Simulation summary

With PET-OMat-S (machine-learned potential), we obtain for molybdenum phosphide (P6₃/mmc) (NiAs-type input structure) a volume of 14.5 Å³/atom. Measurements on MoP (P-6m2) find a volume of 14.35 Å³/atom (diffraction).

Calculations on Li₂Ca (Imma) with PET-OMat-S (machine-learned potential) yield a volume of 27.8 Å³/atom. When Li2Ca (Fd-3m) is measured, the volume is 28.94 Å³/atom (diffraction).